First-principles data

1. Ti3NbO8 (No. 12): LAK (remark: doubtful) electronic DOS in a window of about ±0.4 eV centered on the Fermi energy 0.360 states/eV per atom
2. ZnHgBa2O4 (No. 3), (100) in-plane biaxial strain of +4.5%, no out-of-plane cell relaxation: MACE-MPA-0 (machine-learned potential) energy relative to the unstrained structure 32.85 meV atom⁻¹, average in-plane stress (tensile positive) 5.417 GPa
3. cubic TiPbO3 (No. 221), Pmmm prior to relaxation: PBE E_f -2.30 eV per atom; vs lab value: TiPbO3 (macedonite, P4mm): formation enthalpy = -1198.7 kJ/mol (298.15 K)
4. cubic MoC: PBE mean atomic volume 10.4 Å3/atom
5. K10N3Cl (No. 187): PBEsol (remark: doubtful) mean atomic volume 35.5 Å3/atom
6. GaInN2 (No. 115): LDA calculated band gap E_g 0.39 eV; vs lab value: In0.5Ga0.5N (alloy, wurtzite, P63mc): band gap = 1.75 eV (film, 295 K, optical absorption)
7. SnPdY (No. 216): r2SCAN (remark: without LO-TO splitting) highest optical phonon frequency at Γ 166 cm-1
8. NiFeBa4O8 (No. 7): PBE mean atomic volume 17.1 Å3/atom
9. ScInAl2N4 (P3m1), -3% biaxial strain in the (10-10) plane: GW (G0W0@PBE) calculated E_g^dir 2.555 eV
10. W2ZnCdO8 (No. 3): LDA E_f -2.22 eV per atom
11. TaSb2 (No. 12): r2SCAN density 10.31 g cm⁻³, average nearest-neighbor distance 2.860 Å, cell parameter a 10.28 Å, lattice constant b 3.691 Å, c lattice constant 8.359 Å, angle between the a and c axes of the conventional cell 120.5 °; vs lab value: a = 10.225, b = 3.646, c = 8.295 Å (monoclinic, powder XRD, on the paper's own axes)
12. NaSrIn3P4 (P-43m): r2SCAN average electron effective mass 0.08 m0
13. Al2GaScAs4 (No. 139): PBEsol electronic DOS in a window of about ±0.2 eV centered on the Fermi energy 0.400 states/eV per atom
14. Zr3La4O12 (No. 148): SCAN harmonic mean of the directional hole effective masses 1.186 m0
15. NiB (Cmcm): r²SCAN+rVV10 density of states at the Fermi level 0.262 states/eV per atom, mean Fermi velocity ⟨v_F⟩ 5.079 10⁵ m/s
16. TiTaGe2Si2 (C2): PBEsol cell parameter a 4.873 Å, lattice constant b 8.418 Å, c lattice constant 4.979 Å, density 8.017 g cm⁻³, average nearest-neighbor distance 2.574 Å, angle between the a and c axes of the conventional cell 119.2 °
17. Sn3InAu (No. 9), uniaxial [001] strain of -1.5%: revPBE electronic DOS in a window of about ±0.2 eV centered on the Fermi energy 0.409 states/eV per atom
18. HgO (No. 154): PBE+D3(BJ) cell parameter a 3.649 Å, c lattice constant 8.813 Å, density 10.62 g cm⁻³, average nearest-neighbor distance 2.071 Å, minimum distance from O to its nearest neighbors 2.071 Å, largest O–ligand distance in the first coordination shell 2.071 Å; vs lab value: a = 3.577, c = 8.681 Å (trigonal), density = 11.14 g/cm³ (trigonal)
19. GaAs, uniaxial [110] strain of +1.6%: rSCAN (remark: without LO-TO splitting) highest optical phonon frequency at Γ 272 cm-1; vs lab value: unstrained GaAs (F-43m): highest zone-centre phonon = 269.1 cm⁻¹ (polycrystal, 295 K, micro-Raman)
20. pyrochlore La2Ti2O7 (Fd-3m), +2% biaxial strain in the (001) plane: HSE06 calculated band gap E_g 4.25 eV; vs lab value: unstrained La2Ti2O7 (monoclinic perovskite, P21): band gap = 3.8 eV
21. GaAlB2N4 (No. 38), uniaxial [001] strain of +1%: HSE06@PBE calculated band gap E_g 4.39 eV
22. HfCaAs2 (No. 166), (0001) in-plane biaxial strain of +1%, no out-of-plane cell relaxation: MACE-MPA-0 (machine-learned potential) energy relative to the unstrained structure 2.383 meV atom⁻¹, average in-plane stress (tensile positive) 1.632 GPa
23. hcp In: r2SCAN min. optical phonon freq. at Γ (imag. as negative) 20.68 cm-1
24. rutile (TiO2), -1.5% (100) biaxial strain: GFN1-xTB (tight binding) (remark: without LO-TO splitting) highest optical phonon frequency at Γ 677 cm-1; vs lab value: unstrained TiO2 (rutile, P42/mnm): highest zone-centre phonon = 826 cm⁻¹ (Raman-active B2g mode)